{"compound": "trigonal Sn₂SiC", "space_group": "No. 156", "method": "PET-OMat-S (machine-learned potential)", "cell volume per atom [Å³ per atom]": 22.1}
{"compound": "rhombohedral BaLuTe₂", "space_group": "No. 166", "method": "DFT (LDA)", "cell volume per atom [Å³ per atom]": 31.8}
{"compound": "RuPdAs", "space_group": "P4/nmm", "method": "SOGGA11", "cell volume per atom [Å³ per atom]": 16.1}
{"compound": "cubic ZrCoNiZn", "space_group": "No. 216", "system": "+1% uniaxial strain along [111]", "method": "DFT-HSE06", "cell volume per atom [Å³ per atom]": 13.7}
{"compound": "hexagonal Zr₂SnN", "space_group": "No. 194", "method": "r²SCAN+SOC", "cell volume per atom [Å³ per atom]": 17.3}
{"compound": "tetragonal PtZn₂Ga", "space_group": "No. 123", "method": "PET-MAD-S 1.6 (machine-learned potential)", "cell volume per atom [Å³ per atom]": 14.7}
{"compound": "tetragonal Ir₅Al₄Ge", "space_group": "No. 123", "system": "-1% uniaxial strain along [110]", "method": "DFT-PBEsol", "cell volume per atom [Å³ per atom]": 13.6}
{"compound": "rhombohedral La₂AsTe", "space_group": "No. 160", "method": "r²SCAN+SOC", "cell volume per atom [Å³ per atom]": 32.2}
{"compound": "Li2GaAlO4", "space_group": "I-4", "method": "DFT (LDA)", "cell volume per atom [Å³ per atom]": 10.1}
{"compound": "rhombohedral Cd₂Zn₃SSe₄", "space_group": "No. 160", "system": "-1.5% biaxial strain in the (11-20) plane", "method": "PET-OMat-S+D3(BJ) (machine-learned potential)", "cell volume per atom [Å³ per atom]": 23.9}
{"compound": "tetragonal HfZrTa₂Ge₂", "space_group": "No. 107", "system": "-1% uniaxial strain along [110]", "method": "DFT-r2SCAN", "cell volume per atom [Å³ per atom]": 18.3}
{"compound": "rhombohedral SrIn₂PbCl₆", "space_group": "No. 146", "method": "vdW-DF", "cell volume per atom [Å³ per atom]": 36.1}
{"compound": "hexagonal TaSnSe₂", "space_group": "No. 187", "method": "MACE-MPA-0 (machine-learned potential)", "cell volume per atom [Å³ per atom]": 24.1}
{"compound": "tetragonal Ta₂Nb₂Ru", "space_group": "No. 139", "method": "PET-OMat-S (machine-learned potential)", "cell volume per atom [Å³ per atom]": 17.3}
{"compound": "Mg2CuAlSe4", "space_group": "I-42m", "system": "+1.5% biaxial strain in the (100) plane", "method": "PET-OMAD-S (machine-learned potential)", "cell volume per atom [Å³ per atom]": 23.8}
{"compound": "trigonal BeZn₂Te₃", "space_group": "No. 156", "system": "at 0.5 GPa", "method": "HSEsol", "cell volume per atom [Å³ per atom]": 25.7}
{"compound": "rhombohedral SnZnSe₂", "space_group": "No. 160", "system": "at 4 GPa", "method": "vdW-DF2", "cell volume per atom [Å³ per atom]": 27.7}
{"compound": "monoclinic Au₃Ag₂", "space_group": "No. 12", "system": "at 4 GPa", "method": "EAM (force field)", "cell volume per atom [Å³ per atom]": 16.4}
{"compound": "monoclinic ZnCd₂HgSe₄", "space_group": "No. 8", "method": "r²SCAN+SOC", "cell volume per atom [Å³ per atom]": 27.3}
{"compound": "cubic titanium(IV) telluride (TiTe₂)", "space_group": "No. 227", "method": "DFT (LDA)", "cell volume per atom [Å³ per atom]": 26.1, "lab value": "TiTe2 (P-3m1): volume = 26.76 Å³/atom (diffraction)"}
{"compound": "cubic ZnN", "space_group": "No. 216", "method": "DFT-r2SCAN", "cell volume per atom [Å³ per atom]": 11.6}
{"compound": "Pt2CuAl", "space_group": "P4mm", "method": "PET-MAD-S 1.6 (machine-learned potential)", "cell volume per atom [Å³ per atom]": 14.4}
{"compound": "trigonal InGaPAs", "space_group": "No. 156", "system": "-1.6% biaxial strain in the (10-10) plane", "method": "DFT-PBEsol", "cell volume per atom [Å³ per atom]": 23.5}
{"compound": "hexagonal Ta₂GeB", "space_group": "No. 194", "method": "PET-OMat-S (machine-learned potential)", "cell volume per atom [Å³ per atom]": 14.9}